Calculations on B4 Co5 Y2 (space group Fmmm) with r2SCAN yield a largest atom-resolved magnetic moment of 0.55 μB, a magnetization of 0.05 T, an abs((N_↑ − N_↓)/(N_↑ + N_↓)) at E_F of 38 % and a magnetic energy difference ΔE = E_other − E_FM (lowest-energy other order) of 20 meV per magnetic atom. With r2SCAN, we obtain for Cr1 S6 Ta3 (space group P6_322) a largest atom-resolved magnetic moment of 2.89 μB, a magnetization of 0.20 T, an abs((N_↑ − N_↓)/(N_↑ + N_↓)) at E_F of 87 % and a magnetic energy difference ΔE = E_other − E_FM (lowest-energy other order) of 22 meV per magnetic atom. Measurements on it find a saturation moment per atom of 0.28 μB (magnetometry). With HSE06, we obtain for CuTiF6 (space group P-1) (remark: the magnetic order is undecided) a largest atom-resolved magnetic moment of 0.86 μB and a magnetization of 0.00 T. Calculations on Gd2 O5 Zr1 (space group Cmcm) with HSE06 yield a largest atom-resolved magnetic moment of 6.84 μB, a magnetization of 0.00 T and a magnetic energy difference ΔE = E_other − E_FM (lowest-energy other order) of -2 meV per magnetic atom. Calculations on Fe1 Ge1 Mn4 (space group Cmmm) with r2SCAN yield a largest atom-resolved magnetic moment of 3.42 μB, a magnetization of 0.00 T, an abs((N_↑ − N_↓)/(N_↑ + N_↓)) at E_F of 0.00 % and a magnetic energy difference ΔE = E_other − E_FM (lowest-energy other order) of -164 meV per magnetic atom. With HSEsol, we obtain for Li24 Nb7 O28 Ru1 (space group P1) (remark: the magnetic order is undecided) a largest atom-resolved magnetic moment of 0.22 μB and a magnetization of 0.02 T. With r2SCAN+U, we obtain for Ca3 Co16 O32 Sn1 (space group R3m) a largest atom-resolved magnetic moment of 1.02 μB, a magnetization of 0.00 T and a magnetic energy difference ΔE = E_other − E_FM (lowest-energy other order) of -4 meV per magnetic atom. Calculations on Fe3 Pt2 (space group I4/mmm) with r2SCAN yield a largest atom-resolved magnetic moment of 3.32 μB, a magnetization of 1.74 T, an abs((N_↑ − N_↓)/(N_↑ + N_↓)) at E_F of 53 % and a magnetic energy difference ΔE = E_other − E_FM (lowest-energy other order) of 43 meV per magnetic atom. With r2SCAN, we obtain for Ni2 O3 (space group R-3c) a largest atom-resolved magnetic moment of 0.94 μB, a magnetization of 0.52 T, an abs((N_↑ − N_↓)/(N_↑ + N_↓)) at E_F of 100 % and a magnetic energy difference ΔE = E_other − E_FM (lowest-energy other order) of 8 meV per magnetic atom. With r2SCAN, we obtain for Sc2FeGa8 (space group P4/mmm) a largest atom-resolved magnetic moment of 1.88 μB, a magnetization of 0.00 T, an abs((N_↑ − N_↓)/(N_↑ + N_↓)) at E_F of 0.00 % and a magnetic energy difference ΔE = E_other − E_FM (lowest-energy other order) of -828 meV per magnetic atom. With r2SCAN, we obtain for Fe7 Pt6 (space group R-3m) a largest atom-resolved magnetic moment of 3.01 μB, a magnetization of 1.47 T, an abs((N_↑ − N_↓)/(N_↑ + N_↓)) at E_F of 53 % and a magnetic energy difference ΔE = E_other − E_FM (lowest-energy other order) of 28 meV per magnetic atom. Calculations on Co2 Ge3 Zr3 (space group Cmcm) with r2SCAN (remark: the magnetic order is undecided) yield a largest atom-resolved magnetic moment of 1.03 μB, a magnetization of 0.00 T, an abs((N_↑ − N_↓)/(N_↑ + N_↓)) at E_F of 0.00 % and a magnetic energy difference ΔE = E_other − E_FM (lowest-energy other order) of -2 meV per magnetic atom. With r2SCAN, we obtain for MnGa (space group P21) a largest atom-resolved magnetic moment of 3.52 μB and an abs((N_↑ − N_↓)/(N_↑ + N_↓)) at E_F of 0.00 %. With r2SCAN, we obtain for Bi1 Te1 Zr3 (space group P4/nmm) a largest atom-resolved magnetic moment of 0.60 μB, a magnetization of 0.00 T, an abs((N_↑ − N_↓)/(N_↑ + N_↓)) at E_F of 0.00 % and a magnetic energy difference ΔE = E_other − E_FM (lowest-energy other order) of -35 meV per magnetic atom. Calculations on Bi15 O48 Ru1 Sc16 (space group R3) with r2SCAN (remark: the magnetic order is undecided) yield a largest atom-resolved magnetic moment of 3.24 μB, a magnetization of 0.05 T and a magnetic energy difference ΔE = E_other − E_FM (lowest-energy other order) of 0.0 meV per magnetic atom. Calculations on Fe2 Si3 Zr3 (space group Cmcm) with r2SCAN (remark: the magnetic order is undecided) yield a largest atom-resolved magnetic moment of 2.05 μB, a magnetization of 0.00 T, an abs((N_↑ − N_↓)/(N_↑ + N_↓)) at E_F of 0.00 % and a magnetic energy difference ΔE = E_other − E_FM (lowest-energy other order) of -2 meV per magnetic atom. Calculations on Gd3Ga5O12 (space group Ia-3d) with r2SCAN (remark: the magnetic order is undecided) yield a largest atom-resolved magnetic moment of 6.88 μB, a magnetization of 0.00 T and a magnetic energy difference ΔE = E_other − E_FM (lowest-energy other order) of -1 meV per magnetic atom. Calculations on PaNi4Pt (space group F-43m) with r2SCAN yield a largest atom-resolved magnetic moment of 0.31 μB, a magnetization of 0.12 T and an abs((N_↑ − N_↓)/(N_↑ + N_↓)) at E_F of 58 %. Calculations on Ca16 Cr15 O48 Te1 (space group P-1) with r2SCAN+U (remark: the magnetic order is undecided) yield a largest atom-resolved magnetic moment of 2.10 μB, a magnetization of 0.33 T and a magnetic energy difference ΔE = E_other − E_FM (lowest-energy other order) of -6 meV per magnetic atom. Calculations on Co3 Ge2 Mn1 (space group P-3m1) with r2SCAN yield a largest atom-resolved magnetic moment of 3.34 μB, a magnetization of 1.03 T, an abs((N_↑ − N_↓)/(N_↑ + N_↓)) at E_F of 48 % and a magnetic energy difference ΔE = E_other − E_FM (lowest-energy other order) of 17 meV per magnetic atom. With r2SCAN, we obtain for Al1 Bi15 Gd16 O48 (space group R3) (remark: the magnetic order is undecided) a largest atom-resolved magnetic moment of 6.88 μB, a magnetization of 0.00 T and a magnetic energy difference ΔE = E_other − E_FM (lowest-energy other order) of -3 meV per magnetic atom. With r2SCAN, we obtain for CaLaN4 (space group P4/mmm) a largest atom-resolved magnetic moment of 0.19 μB, a magnetization of 0.00 T, an abs((N_↑ − N_↓)/(N_↑ + N_↓)) at E_F of 0.00 % and a magnetic energy difference ΔE = E_other − E_FM (lowest-energy other order) of -8 meV per magnetic atom. With r2SCAN, we obtain for Fe31IrPd32 (space group I4/mmm) a largest atom-resolved magnetic moment of 3.30 μB, a magnetization of 1.46 T, an abs((N_↑ − N_↓)/(N_↑ + N_↓)) at E_F of 55 % and a magnetic energy difference ΔE = E_other − E_FM (lowest-energy other order) of 17 meV per magnetic atom. With r2SCAN, we obtain for B2 CoGa a largest atom-resolved magnetic moment of 0.72 μB, a magnetization of 0.00 T, an abs((N_↑ − N_↓)/(N_↑ + N_↓)) at E_F of 0.00 % and a magnetic energy difference ΔE = E_other − E_FM (lowest-energy other order) of -38.6 meV per magnetic atom.